DFT results

HSE run on Li₂Sr₂Ca₂Ge₂Te₄Se₃ in Cm, No. 8 finished: theoretical least direct gap = 1.70 eV, theoretical band gap with spin-orbit coupling = 1.58 eV
HSE run on Mg₂AlSbN₄ in Pmn2₁, No. 31 finished: theoretical least direct gap = 3.10 eV, theoretical band gap with spin-orbit coupling = 3.09 eV
HSE run on Ce₃Be₃Al₂O₁₂ in Ia3̄d, No. 230 finished: theoretical least direct gap = 3.30 eV
HSE run on Ag2TaNbO6 in R3 finished: theoretical least direct gap = 3.39 eV
HSE run on Bi2SiTeO8 in P-1 finished: theoretical least direct gap = 4.16 eV
HSE run on Hg₂GeTe₄ in I4̄, No. 82 finished: theoretical least direct gap = 0.79 eV [measured: band gap 0.4 eV (polycrystal, Goldsmid-Sharp estimate from the measured Seebeck maximum)]
r2SCAN+rVV10 run on Cd₄Mn₅Te₉ in I4̄m2, No. 119 finished: theoretical least direct gap = 1.85 eV
HSE run on K2(CO2)(C2O4) in C2/c finished: theoretical least direct gap = 5.46 eV, density = 1.70 g/cm³, energy above competing phases = 66 meV/atom
HSE run on Tl₂SrF₄ in I4/mmm, No. 139 finished: theoretical least direct gap = 4.77 eV
HSE run on AgMg₂ScS₄ in I4/mmm, No. 139 finished: theoretical least direct gap = 2.16 eV
HSE run on B₂O₃-I finished: theoretical least direct gap = 8.71 eV
HSE run on Th3PoO8 in R-3m finished: theoretical least direct gap = 4.94 eV, density = 10.08 g/cm³, energy above competing phases = 32 meV/atom
HSE run on BaAs in P6̄2m, No. 189 finished: theoretical least direct gap = 1.10 eV
HSE run on Bi3Al5O12 in Ia-3d finished: theoretical least direct gap = 4.59 eV
r2SCANh run on K₂W₂O₇ in P2₁/c, No. 14 finished: theoretical least direct gap = 4.31 eV, theoretical band gap with spin-orbit coupling = 3.67 eV, density = 5.81 g/cm³, energy above competing phases = -21 meV/atom
rev-vdW-DF2 run on In₂Sb₂B₃N₃Te₆ in P3, No. 143 finished: theoretical least direct gap = 0.58 eV